We ran HSE on rhombohedral CdGaSbSe in R3m (with the lattice vectors of CdGaSbS) and found that its calculated energy band gap is 1.32 eV.
When tetragonal Ti4Al in I4/m is calculated with r²SCAN+D3(BJ), the V/N is 16.5 Å3/atom.
When rhombohedral CdZnS2 in R3m (-2.4% uniaxial deformation along [0001]) is calculated with Stillinger-Weber (force field), the ΔE vs. the undeformed cell is 4.755 meV atom⁻¹ and the axial stress under uniaxial loading (tensile positive) is -2.924 GPa.
When NaAg2Cl3 in I4/mmm is calculated with GGA-PBEsol, the lowest zone-centre optic mode frequency (negative when imaginary) is 31.40 1/cm.
We ran r²SCAN+D4 on trigonal Ba3Au2Zn2As4 in P-3m1 and found that its enthalpy of formation is -0.92 eV atom⁻¹.
When ScIn2AlN4 in I-4 is calculated with GGA-PBEsol, the enthalpy of formation is -0.79 eV atom⁻¹.
When Ba2CdTeO6 in R-3 (+3.6% biaxial strain in the (0001) plane) is calculated with GGA-PBEsol, the V/N is 15.1 Å3/atom.
We ran HISS on tetragonal TiRh2Al3 in P4/mmm and found that its lowest zone-centre optic mode frequency (negative when imaginary) is 121.0 1/cm.
We ran r²SCAN on Na2YInO4 in P2/m and found that its mean distance d_avg of the 6 nearest atoms from the In site is 2.232 Å.
We ran GGA-PBEsol on trigonal K4SeSO6 in P3m1 (-3% (0001) biaxial strain, out-of-plane dimension fixed) (remark: without LO-TO splitting) and found that its maximum zone-center phonon frequency (no LO-TO splitting) is 960 1/cm.
We ran r²SCAN on Ca2N2S in C2/c and found that its mean separation ⟨d⟩ between sulfur and its 6 closest neighbors is 2.800 Å.
We ran GGA-PBEsol on CaMn2P2 in P-3m1 (+1.5% uniaxial strain along [0001]) (remark: without LO-TO splitting) and found that its maximum zone-center phonon frequency (no LO-TO splitting) is 405 1/cm.
We ran GGA-PBEsol on Sn7Si in R3m and found that its enthalpy of formation is 0.06 eV atom⁻¹.
We ran SevenNet-l3i5+D3(BJ) (machine-learned potential) on tetragonal BaSrLa4Mg2O10 in I422 and found that its V/N is 15.1 Å3/atom.
We ran GW (G0W0 from PBE) on rhombohedral LiCdSeI in R3m (with the lattice vectors of LiHgSeI) and found that its calculated E_g (direct) is 2.392 eV.
When CuCrO2 in Cmcm (at 6 GPa) is calculated with TASK, the largest single-site spin moment (m_max) is 2.967 μB. Experiment gives CuCrO2 (R-3m) at ambient pressure an ordered moment of 2.8 μB (single crystal, for Cr, 5 K, neutron diffraction).